Task: estimate the G0W0 from r2SCAN result for monoclinic VBeZnN3 [Cc].
Answer: smallest direct quasiparticle gap from G0W0 on top of r2SCAN 2.92 eV and lowest direct bandgap relative to the fundamental bandgap (one-shot GW from r2SCAN) 0.38 eV

Task: estimate the r2SCAN+rVV10 result for orthorhombic Hg2Cu3S2Cl3 [Imm2].
Answer: crystallographic density Dx 5.87 g/cc, ΔE vs. competing phases 94 meV/atom and E_coh 2.85 eV per atom

Task: estimate the DFT (r2SCAN) result for orthorhombic MoWSrO7 [Aem2].
Answer: elastic shear modulus 15 GPa and Young modulus 37 GPa

Task: estimate the r2SCAN+rVV10 result for trigonal Bi2Y4Te3 [P-3m1].
Answer: cell volume per atom 33.3 Å^3/atom

Q: What does DFT-PBE give for cubic SnMgLi2 [F-43m]?
A: The crystallographic density Dx is 3.31 g/cc, the ΔE vs. competing phases is -37 meV/atom, the E_coh is 2.33 eV per atom and the D(EF) is 0.10 per eV per atom.

Task: estimate the DFT-PBEsol result for B1 ThAs.
Answer: heat of formation -1.39 eV per atom

Experiment gives Ta2N (P63/mmc) a cohesive energy of 7.98 eV per atom (atomization enthalpy at 298 K, thermochemical cycle). Experiment gives Ta2N (hexagonal, P63/mmc) a density of 15.86 g/cm³ (theoretical (X-ray) density).
Q: What does DFT (r2SCAN) give for β-Ta2N?
A: The crystallographic density Dx is 15.67 g/cc, the E_coh is 7.94 eV per atom and the D(EF) is 0.293 per eV per atom.

Task: estimate the r2SCAN+U+rVV10 result for orthorhombic CrScF5 [Pmma].
Answer: magnetic moment 0.00 Bohr magnetons per atom

Q: What does r2SCAN+U give for orthorhombic BiSrO2Cl [Cmcm]?
A: The crystallographic density Dx is 6.03 g/cc and the ΔE vs. competing phases is -53 meV/atom.

Task: estimate the r2SCAN+rVV10 result for monoclinic FeOCl·H2O [P2_1].
Answer: heat of formation -1.21 eV per atom

Q: What does r2SCAN+U give for orthorhombic CoBrCl [I2_12_12_1]?
A: The cell volume per atom is 28.7 Å^3/atom.

Q: What does DFT (r2SCAN) give for tetragonal Ca2SrH4Te [P4/mmm]?
A: The heat of formation is -0.95 eV per atom.

Q: What does r2SCAN+rVV10 give for trigonal ScCuTe2 [P3m1]?
A: The cell volume per atom is 25.6 Å^3/atom.

Q: What does the learned potential PET-MAD (on structures that it relaxed and DFT didn't) give for Li2GeO3 [Pnma] (ion: Li, by: vacancy)?
A: The activation energy for Li vacancy hopping (machine-learned force field) is 0.20 eV and the Em(V_Li) for 3D percolation (MLIP) is 1.02 eV.

Task: estimate the DFT-PBE result for monoclinic SrSi2O2N2 [P2_1].
Answer: heat of formation -2.05 eV per atom

Q: What does DFT (r2SCAN) give for tetragonal YLa5Ge2N2 [P4mm]?
A: The cell volume per atom is 24.0 Å^3/atom.

Q: What does r2SCAN+D3 give for monoclinic RhTeI [C2/m]?
A: The magnetic moment is 0.00 Bohr magnetons per atom.

Task: estimate the DFT (r2SCAN) result for monoclinic Pt2NaIO8 [C2/m].
Answer: calculated Eg 0.00 eV

Task: estimate the DFT-PBE result for Hf2GeO6 [P21/c].
Answer: cell volume per atom 11.3 Å^3/atom

Task: estimate the DFT-PBE result for tetragonal CoFeZr2Sb2 [I-42d].
Answer: calculated Eg 0.00 eV

Task: estimate the DFT (r2SCAN) result for hexagonal Fe3Sb [P6_3/mmc].
Answer: crystallographic density Dx 8.36 g/cc, E_coh 4.06 eV per atom and D(EF) 0.462 per eV per atom

Task: estimate the DFT (r2SCAN) result for orthorhombic ReEuB4 [Cmmm].
Answer: cell volume per atom 10.7 Å^3/atom

Q: What does PBEsol+DMFT at 600 K give for trigonal PdCu3RbO6 [P-3m1] (double counting: following, kelvin: 600)?
A: The spectral weight on magnetic ions normalised to the total at the poorer edge of the DMFT energy gap, assigned 0 if there is no gap or a broad band sets it is 0.0 %.

Q: What does DFT-PBE give for cubic NaCs [F-43m]?
A: The calculated lowest direct bandgap is 0.44 eV.

Task: estimate the DFT (LDA) result for tetragonal Cu2Mo3Nb7Ti6 [P4mm] (compare: mixture).
Answer: DFT-LDA atomic volume 15.55 Å^3/atom and E_f (LDA) -0.056 eV per atom

In experiments on Al2MgO4 (cubic, Fd-3m), the Young's modulus is 271 GPa (293 K, polycrystal average from single-crystal data). In experiments on Al2MgO4 (spinel, Fd-3m), the shear modulus is 109 GPa.
Q: What does DFT (r2SCAN) give for orthorhombic Al2MgO4 [Imma]?
A: The elastic shear modulus is 131 GPa and the Young modulus is 326 GPa.

Experimentally, PbRb4Br6 (R-3c) has a volume of 38.41 Å³/atom (diffraction).
Task: estimate the r2SCAN+rVV10 result for rhombohedral PbRb4Br6 [R-3c].
Answer: cell volume per atom 37.4 Å^3/atom

Q: What does r2SCAN+U give for tetragonal CrZnRb2F6 [P4/mmm]?
A: The cell volume per atom is 14.5 Å^3/atom.

Task: estimate the r2SCAN+rVV10 result for orthorhombic AgNa3S2 [Ibam].
Answer: heat of formation -1.01 eV per atom

Q: What does DFT (r2SCAN) give for cubic SnInTm6 [Fm-3m]?
A: The cell volume per atom is 26.9 Å^3/atom.

Q: What does r2SCAN+rVV10 give for rhombohedral NbRbO3 [R3m]?
A: The heat of formation is -2.77 eV per atom.

Task: estimate the r2SCAN+U result for LaFeRhO6 [P21/m].
Answer: crystallographic density Dx 5.65 g/cc and ΔE vs. competing phases 154 meV/atom